DFT results

InCu [P6₃/mmc]
functional: PBEsol
atomic volume: 18.3 A^3/atom

Cd2Zn3S4Se [Imm2]
functional: r2SCAN+rVV10
theoretical direct gap Eg,dir: 1.746 eV

VTi₂W₃ [P4/mmm]
functional: HSE06
theoretical energy gap: 0.00 eV

ordered In₀.₅Ga₀.₅N [P4̄m2]
functional: PET-OMat-S (machine-learned potential)
atomic volume: 13.8 A^3/atom

CdB2SiO6 [R-3]
functional: HSE06
lowest q = 0 optical phonon frequency ν_opt (minus sign if imaginary): 145.7 1/cm

Zr₂TiAg [P4/mmm]
functional: r2SCAN
remark: without LO-TO splitting
ω_max(Γ): 242 1/cm

paratellurite (TeO₂), +2.4% uniaxial strain parallel to [100]
functional: PBEsol
remark: without LO-TO splitting
ω_max(Γ): 722 1/cm
observed: TeO2 (P41212): highest zone-centre phonon = 786 cm⁻¹ (at 85 K, by Raman scattering, on a single crystal)

CaPbTe2 [R-3m]
functional: r2SCAN
hole effective mass (harmonic mean over directions): 0.286 m_e
arithmetic mean of the Voigt and Reuss shear moduli: 24.59 GPa
aggregate Young's modulus Y (VRH): 61.49 GPa
C11: 70.65 GPa
C12: 20.63 GPa

Zr₃Pt₄As₄ [I4̄2m]
functional: LDA
remark: doubtful: it includes the strain energy of another functional's geometry
formation enthalpy: -0.80 eV/atom

Lu₂B₂O₄SeS [Cm]
functional: AK13
me*: 1.19 m_e

Rb₂PdH₆ [Fm3̄m], +0.8% uniaxial strain parallel to [110]
functional: r2SCAN
low-frequency dielectric constant: 5.4

RbKCaH₄ [I4mm]
functional: BEEF-vdW
atomic volume: 21.3 A^3/atom

ZrO₂ [P4₂/nmc], -1% uniaxial strain parallel to [001]
functional: LDA
atomic volume: 10.7 A^3/atom
observed: unstrained ZrO2 (P42/nmc): volume = 11.16 Å³/atom (diffraction)

CsNa₂BiBr₆ [R3], +2.4% (0001) biaxial strain
functional: r2SCAN
lowest q = 0 optical phonon frequency ν_opt (minus sign if imaginary): 27.78 1/cm
one-third of the trace of the high-frequency dielectric tensor: 3.173
polarization-averaged long-wavelength refractive index: 1.781
linear birefringence (e-ray index minus o-ray index): -0.025

Ca₂SnI₆ [C2/m]
functional: HSE06
theoretical direct gap Eg,dir: 3.227 eV

Y₃Au₃Ag₃Al₂Ga [Imm2]
functional: r2SCAN
atomic volume: 19.6 A^3/atom

MgIr₂Sn₂ [P3̄m1], -1.5% (112̄0) biaxial strain
functional: r2SCAN
atomic volume: 18.5 A^3/atom

Nb11Os [Immm], at 12 GPa
functional: r2SCAN
cell length a: 4.549 angstrom
b lattice parameter: 6.438 angstrom
unit cell dimension c: 13.60 angstrom
density ρ: 10.11 g/cm³
average nearest-neighbor distance: 2.755 angstrom
shortest Os nearest-neighbour distance: 2.743 angstrom

chalcopyrite AgInS₂
functional: SCAN
theoretical energy gap: 0.74 eV
observed: band gap = 1.86 eV (300 K, polarized electroreflectance)

LaScCu₂ [Fm3̄m]
functional: PET-OMAD-S (machine-learned potential)
atomic volume: 20.1 A^3/atom

ordered FrNaTe₀.₇₅Se₀.₂₅ [I4mm], +1% uniaxial strain parallel to [110]
functional: r2SCAN
theoretical direct gap Eg,dir: 2.240 eV

Ba₂Au [P3̄m1]
functional: r2SCAN
in-plane ρλ product: 27.44 10⁻¹⁶ Ω m²
ρ0 × λ (∥ c): 22.94 10⁻¹⁶ Ω m²

ordered In₀.₅Ga₀.₅Te₀.₂₅Se₀.₂₅S₀.₅ [Cm]
functional: PBEsol+D3(BJ)
me*: 0.13 m_e

ordered In₀.₂₅Ga₀.₅Al₀.₂₅As [Pmm2], +1.6% (100) biaxial strain
functional: HSE06
theoretical energy gap: 0.99 eV